Calculated properties

Ba2Sc2Sn2O (space group I4/mmm), on the lattice of Ba2Y2Sn2O by LDA => calculated band gap 0.00 eV
Mn2CuIn3 (space group #123) by SOGGA => calculated band gap 0.00 eV
Sr2Mg2ZnHg3Si4 (space group Cm), Cm order with 50% unlike pairs by HSE06 => calculated band gap 0.00 eV
Ag2MnCl4 (space group #82) by TASK => calculated band gap 3.87 eV
2H-BaNiO3 (space group P63/mmc), -1% biaxial strain in the (11-20) plane by r²SCAN => calculated band gap 1.58 eV
Al4NAs3 (space group Pmm2) by HSE06 => calculated band gap 0.00 eV
LaZnGa2Al4 (space group #123) by HSE12s => calculated band gap 0.00 eV
MnPb2 (space group #140), on the lattice of MnSn2 by PBEsol => calculated band gap 0.00 eV
Sc2PdSb3 (space group #115), +1.5% biaxial strain in the (001) plane by SCAN+rVV10 => calculated band gap 0.00 eV
chalcopyrite AgGaSe2 (space group I-42d) by LDA => calculated band gap 0.16 eV; vs observed: band gap = 1.8 eV (chalcopyrite, 298 K, direct)
Al3Mo2Cu (space group P4/mmm), +2% biaxial strain in the (001) plane by PBEsol+SOC => calculated band gap 0.00 eV
Sn4TeS7 (space group P3m1), -1.5% biaxial strain in the (0001) plane by HSE06+D3(BJ) => calculated band gap 1.38 eV
Al5NAs2Bi2 (space group #160) by N12 => calculated band gap 0.00 eV
RbKNaSb (space group P-6m2) by HSE06 => calculated band gap 0.86 eV
Ba2Lu2S5 (space group #46) by r²SCAN => calculated band gap 2.42 eV
Cr6PdGa (space group #200) by AM05 => calculated band gap 0.00 eV
Nb2Co3Zn2 (space group #166), no spin by PBEsol => calculated band gap 0.00 eV
TlAsP2S6 (space group #4) by MN15 => calculated band gap 4.10 eV
C4H8CuN2O4 (space group #14), at 4 GPa by PBEsol+DMFT => calculated band gap 3.17 eV
MgPdO3 (space group P63/mmc) by HSE06 => calculated band gap 3.10 eV
ordered TlBr0.8I0.2 (space group #12) by OFR2 => calculated band gap 2.27 eV
CaMg3Hf4Co6 (space group Pm) by vdW-DF2 => calculated band gap 0.00 eV
RuIr2Si2 (space group P-3m1) by LDA => calculated band gap 0.00 eV
HfTaGaC (space group #164) by LAK => calculated band gap 0.00 eV
Li5PSe (space group P4/mmm) by HSE12 => calculated band gap 2.23 eV
CuTa3Nb2Ru6 (space group P4mm) by HSE06 => calculated band gap 0.00 eV
KRb3Li4Te4 (space group #25) by HISS => calculated band gap 3.43 eV
CuZnInSe3 (space group #8) by HSE06 => calculated band gap 0.99 eV
Ge2Sb2Te3S2 (space group Cm), on the lattice of Sn2Sb2Te3S2 by HSE06 => calculated band gap 0.20 eV
CuAu-ordered In0.5Ga0.5P (space group #115), +2.4% biaxial strain in the (001) plane by mBJ => calculated band gap 1.82 eV; vs observed: unstrained In0.5Ga0.5P (alloy, F-43m): band gap = 1.9 eV (295 K)
TaSnS2Se2 (space group P-3m1) by LDA => calculated band gap 0.00 eV
C2As2F12N2Te4 (space group #14), at 4 GPa by BEEF-vdW => calculated band gap 1.40 eV